DFT results

Calculations on the neutral v<sub>V</sub> defect in VNbC<sub>2</sub> (space group R-3m, no. 166) (pure-element reservoirs, 28-atom supercell) with PET-MAD-S 1.6 (machine-learned potential) yield a defect formation enthalpy ΔH<sub>f</sub> of 4.5 eV.
Calculations on Al<sub>3</sub>Ag (space group P-6m2, no. 187) with EAM (force field) yield a mean atomic volume of 17 Å^3/atom.
With DFT (PBEsol), we obtain for a two-dimensional crystal of Sn<sub>3</sub>GeTe<sub>4</sub>Se<sub>4</sub> a formation enthalpy of -0.1 eV/atom.
With DFT (PBEsol), we obtain for the (100) face of Ca<sub>4</sub>AsSbO (space group I4mm, no. 107) (6.8 Å thick film) a WF of 3.4 eV.
With DFT-LDA, we obtain for calcium magnesium silicide (CaMgSi) (space group Pnma, no. 62) a calculated highest occupied to lowest unoccupied eigenvalue gap of 0.000 eV.
Calculations on the Sb<sub>Sn</sub> defect in SnNaN (space group P6<sub>3</sub>mc, no. 186) (1-in-8 replacement) with DFT (PBEsol) yield a calculated largest E<sub>g</sub> near the Fermi energy of 0.849 eV and a calculated highest occupied to lowest unoccupied eigenvalue gap of 0.000 eV.
Calculations on a slab cut parallel to the (001) plane of germania (GeO<sub>2</sub>) (around 9 angstroms thick, outermost oxygen swapped out for sulfur) with HSE06 hybrid DFT yield a calculated bandgap energy of 2.7 eV.
With DFT (PBE), we obtain for the (10-10) face of Sc<sub>2</sub>LuN<sub>3</sub> (space group P-3m1, no. 164) (8.4 Å thick film) (remark: doubtful: it includes the strain energy of another functional's geometry) a surface energy γ of 3.2 J m⁻².
Calculations on the (001) face of γ-CuTi-type AgZr (13.1 Å thick film) with PET-OMAD-S (machine-learned potential) yield a surface energy γ of 2.3 J m⁻².
With PBE+D3(BJ), we obtain for a two-dimensional crystal of TiHf<sub>3</sub>SSe<sub>7</sub> (space group Cm, no. 8) (2-layer) (remark: doubtful) a cleavage energy of 0.5 J m⁻².
With DFT (PBE), we obtain for the (110) face of Ta<sub>3</sub>Hf<sub>2</sub>C<sub>5</sub> (space group I4/mmm, no. 139) (4.5 Å thick film) an average nearest-neighbour interatomic distance of 2.194 Å, a slab thickness between the outermost nuclei of 2.321 Å and a shortest nearest-neighbor distance of 2.150 Å.
Calculations on zinc-blende magnesium oxide with PBEsol+D3(BJ) yield a mean atomic volume of 12 Å^3/atom. In experiments on MgO (Fm-3m), the volume is 9.35 Å³/atom (300 K, diffraction).
Calculations on a two-dimensional crystal of BiSbSeTe<sub>2</sub> (space group R3m, no. 160) (3-layer) with PBE+D3(BJ) (remark: doubtful) yield a conduction band minimum below the vacuum level of 4.4 eV.
Calculations on ilmenite-type zinc metastannate (space group R-3, no. 148) with rigid-ion Morse (force field) yield a compression modulus of 149 GPa.
With DFT (PBEsol), we obtain for the (10-10) face of kagome iron germanide (11.3 Å thick film) a surface energy γ of 1.7 J m⁻².
With DFT (PBEsol), we obtain for defect chalcopyrite CdAl2S4 (space group I-4) a relative permittivity ε<sub>r</sub> (electronic contribution, averaged over directions) of 5.276, a zero-frequency electronic refractive index (directional average) of 2.297 and a double refraction (n<sub>e</sub> − n<sub>o</sub>) of -0.026.